formula & space group & case & theory & remark & result & experimental value \\
\hline
Ca₆ZrSe₈ & Fm3̄m, no. 225 & ε_biax = -1.2% in the (111) plane & r2SCAN & - & lowest zone-center optical phonon frequency (negative if imaginary) 76.87 cm-1; average electronic part of the relative permittivity 5.405; long-wavelength index of refraction (isotropic average) 2.325 & - \\
NaLi₃B₂F₁₀ & C2/m, no. 12 & - & vdW-DF-cx & - & mean atomic volume 11.1 Å3/atom & - \\
Al₈NP₇ & P4̄m2, no. 115 & - & r2SCAN & - & E_f -0.77 eV atom⁻¹ & - \\
CaNi₃ZnAl & P2/m, no. 10 & ε_[100] = -1.5%, uniaxial & HISS & - & D(E) averaged from about 0.2 eV below to about 0.2 eV above EF 0.358 states/eV per atom; strain energy per atom 1.187 meV atom⁻¹; uniaxial stress (tension positive) -1.823 GPa & - \\
PdNiSi4 & R-3m & - & r2SCAN & - & bulk resistivity at room temperature 20.5 μΩ·cm & - \\
ZnHOF & R3m & started as R3m & SOGGA11 & - & E_f -1.37 eV atom⁻¹ & - \\
Ru₃Pt & Pm3̄m, no. 221 & - & MACE-MPA-0 (machine-learned potential) & without LO-TO splitting & highest-frequency Γ mode without LO–TO splitting 152 cm-1 & - \\
Ga₅P₂AsSb₂ & I4̄m2, no. 119 & - & GAM & - & VRH shear modulus G 38.43 GPa; VRH-averaged elastic modulus E 93.01 GPa; c11 111.7 GPa; c12 14.44 GPa; c13 34.31 GPa; c33 91.65 GPa & - \\
Li₅NBr₂ & Immm, no. 71 & +3.38% shear deformation between [010] and [100] & PBEsol & - & lowest zone-center optical phonon frequency (negative if imaginary) 77.79 cm-1 & - \\
Ba₂AgSb & Fm3̄m, no. 225 & - & WC & - & calculated smallest direct gap 0.603 eV & - \\
vacancy-ordered double perovskite Cs₂HfI₆ & - & - & HSE06 & - & calculated smallest direct gap 3.198 eV & - \\
BaMgPt₂Al & I4̄m2, no. 119 & - & r2SCAN & - & ρ × λ parallel to the c axis 18.25 10⁻¹⁶ Ω m² & - \\
SiSe₂ & Ibam, no. 72 & pressure: 4 GPa & HSE06+D3 & - & mean atomic volume 23.7 Å3/atom & SiSe2 (Ibam) at ambient pressure: volume = 28.28 Å³/atom (diffraction) \\
LiHfNO & Pmmn & - & HSE06 & - & calculated energy band gap 3.09 eV & - \\
Hf₆MoW₂Pd₃ & Cmmm, no. 65 & - & SevenNet-l3i5 (machine-learned potential) & - & VRH shear modulus G 27.88 GPa; VRH-averaged elastic modulus E 78.87 GPa; maximum phonon frequency at Γ (simulation cell) 150.6 cm-1; enthalpy of mixing ΔH_mix from the P4/mmm end members Hf₂MoPd and Hf₂WPd -2.643 meV atom⁻¹; polycrystalline Poisson's ratio ν (Hill average) 0.414; longitudinal sound velocity vl (polycrystalline) 3.689 km s⁻¹ & - \\
CsLiCdS2 & I-4m2 & - & PBEsol & - & lowest zone-center optical phonon frequency (negative if imaginary) 50.92 cm-1; average electronic part of the relative permittivity 4.749; orientation-averaged phonon thermal conductivity at 300 K 1.328 W/(m K); κL (⊥ c, 300 K) 1.576 W/(m K); c-axis κ_lat at 300 K 0.831 W/(m K); κl,avg (300 K, no isotope scattering) 1.337 W/(m K) & - \\
V2Fe & P-3m1 & at 5 GPa & LDA & - & mean atomic volume 11.2 Å3/atom & - \\
TiVSi₂ & Pmc2₁, no. 26 & - & HSE06 & doubtful: it includes the strain energy of another functional's geometry & E_f -0.63 eV atom⁻¹ & - \\
Co₃Rh & Pm3̄m, no. 221 & - & SCAN & doubtful: it includes the strain energy of another functional's geometry & E_f -0.06 eV atom⁻¹ & - \\
MnZn3Se4 & P-42m & - & HISS & - & mean atomic volume 23.5 Å3/atom & - \\
AlN & - & +1.5% shear deformation between [11̄00] and [112̄0] & r2SCAN & - & mean nearest-neighbour distance 1.884 Å; d_min(Al–first shell) 1.884 Å; longest Al–neighbour distance in the first coordination sphere 1.899 Å & - \\
RbNaPtF₆ & P312, no. 149 & - & SevenNet-0 (machine-learned potential) & - & c44 9.02 GPa; polycrystalline Poisson's ratio ν (Hill average) 0.322; longitudinal sound velocity vl (polycrystalline) 2.777 km s⁻¹; shear sound speed (polycrystalline) 1.424 km s⁻¹; θD from elastic constants 177.2 K & - \\
ordered Na₀.₇₅Li₁.₂₅S & Pm, no. 6 & - & HSE06 & - & maximum phonon frequency at Γ (simulation cell) 487.1 cm-1 & - \\
Si₄CGe₃ & Amm2, no. 38 & - & PBEsol & - & mean atomic volume 18.3 Å3/atom & - \\